## Sr₂NiH₅ (No. 31)
hybrid DFT (HSE06) results
theoretical Eg^dir: 1.94 eV
ρ: 3.84 g/cm³

## WPt (No. 123)
DFT (r2SCAN) results
mean atomic volume: 15.3 Å³/atom

## MnZr₆I₁₂ (No. 148)
r²SCAN+U+rVV10 results
net spin moment: 0.00 μB/atom

## NbOs₂ (No. 63)
DFT (r2SCAN) results
ρ: 17.05 g/cm³
signed distance to the hull of all other phases (positive above): 195 meV atom⁻¹
cohesive energy of the solid: 7.55 eV atom⁻¹
Fermi-level density of states: 1.07 per eV per atom

## MnNbO₄ (No. 7)
r²SCAN+U results
net spin moment: 0.00 μB/atom

## Li2AgF6 (P42/mnm), compare: mixture
DFT-PBE results
bandgap (GGA-PBE): 0.53 eV

## IrBS3 (R-3)
DFT (r2SCAN) results
mean atomic volume: 16.6 Å³/atom

## LiSnS₂ (No. 227)
DFT-PBEsol results
E_f: -0.77 eV atom⁻¹

## NiWN₂ (No. 63)
DFT-PBE results
net spin moment: 0.00 μB/atom

## Ag₂B₄O₇ (No. 5)
r²SCAN+rVV10 results
net spin moment: 0.00 μB/atom

## AlTcI3Cl4 (P63mc)
r²SCAN+rVV10 results
ρ: 4.07 g/cm³
signed distance to the hull of all other phases (positive above): 47 meV atom⁻¹
cohesive energy of the solid: 3.23 eV atom⁻¹

## K₂PtO₂ (No. 71)
hybrid DFT (HSE06) results
theoretical Eg^dir: 3.08 eV
ρ: 5.86 g/cm³
signed distance to the hull of all other phases (positive above): -38 meV atom⁻¹

## Cs3Bi2Br9 (P-3m1)
HSE06 with spin-orbit coupling results
HSE06 direct–fundamental gap difference including SOC: 0.17 eV
SOC-induced band gap narrowing (HSE06): 0.89 eV

## LiSrInN₂ (No. 156)
DFT (r2SCAN) results
net spin moment: 0.00 μB/atom

## La2SbAs (R-3m), compare: mixture
DFT (LDA) results
DFT-LDA atomic volume: 30.22 Å³/atom
E_f (LDA): -1.385 eV atom⁻¹

## matlockite (PbClF) (P4/nmm)
hybrid DFT (HSE06) results
theoretical Eg^dir: 4.59 eV
expt.: band gap = 5.2 eV (single crystal, reflection spectroscopy)

## KB₂PO₆ (No. 1)
hybrid DFT (HSE06) results
theoretical energy gap: 8.37 eV

## monoclinic SrBiO₃
DFT-PBE results
ρ: 7.17 g/cm³
signed distance to the hull of all other phases (positive above): -10 meV atom⁻¹
cohesive energy of the solid: 4.52 eV atom⁻¹

## EuZn₂Si₂ (No. 139)
DFT (r2SCAN) results
bulk modulus B0: 76 GPa

## Sn3Ge2Sb2Te8 (P-3m1)
r²SCAN+rVV10 results
theoretical energy gap: 0.00 eV

## La3IrO7 (Cmcm)
r²SCAN+rVV10 results
maximum on-site magnetic moment: 0.81 μ_B
spontaneous magnetization: 0.00 T
energy gain of the FM state over the most stable alternative spin configuration: -17 meV per magnetic atom

## NbReSe4 (Cm)
r²SCAN+rVV10 results
E_f: -0.67 eV atom⁻¹

## CoFe₂GeO₆ (No. 146), transition: Curie
r²SCAN+U fit to orders results
θCW (fit to energies of magnetic configurations): -232 K

## AgBaGdTe3 (Cmcm)
DFT-PBE results
maximum on-site magnetic moment: 6.90 μ_B
spontaneous magnetization: 0.00 T
energy gain of the FM state over the most stable alternative spin configuration: -4 meV per magnetic atom

## CsMo₂Br₇ (No. 42)
rev-vdW-DF2 results
mean atomic volume: 29.0 Å³/atom

## Ca₃Mg₅Si₄O₁₆ (No. 6)
DFT (r2SCAN) results
E_f: -3.17 eV atom⁻¹

## Na₂AgI₄ (No. 8)
PET-MAD, harmonic, on a structure that the potential relaxed and DFT didn't results
MLIP-predicted lowest ω_opt(Γ) (< 0 if imaginary): 12 cm⁻¹
highest Γ-point phonon frequency without LO-TO splitting (machine-learning potential): 185 cm⁻¹
lowest cell-doubling zone-boundary phonon frequency (MLIP, imaginary modes shown as negative): 6 cm⁻¹
largest imaginary phonon frequency from a machine-learning potential (given as negative, 0 if none): 0 cm⁻¹
highest phonon frequency from a machine-learned interatomic potential: 186 cm⁻¹
first moment of the normalised phonon DOS from a machine-learned potential: 82 cm⁻¹

## Rb₂NpF₈ (No. 139)
DFT (r2SCAN) results
ρ: 3.85 g/cm³
signed distance to the hull of all other phases (positive above): -25 meV atom⁻¹
cohesive energy of the solid: 4.37 eV atom⁻¹

## magnesium tetraphosphide (No. 14)
diffusion Monte Carlo on cohesion (with LDA's fixed nodes) results
cohesive energy E_coh from diffusion quantum Monte Carlo: 3.39 eV atom⁻¹

## LiAgCuF4 (I-4)
DFT (r2SCAN) results
net spin moment: 0.00 μB/atom

## hexagonal Laves phase FeBe₂
DFT-PBE results
E_f: -0.28 eV atom⁻¹

## ordered Sr₀.₅Ca₀.₅O (No. 141)
hybrid DFT (HSE06) results
theoretical Eg^dir: 5.01 eV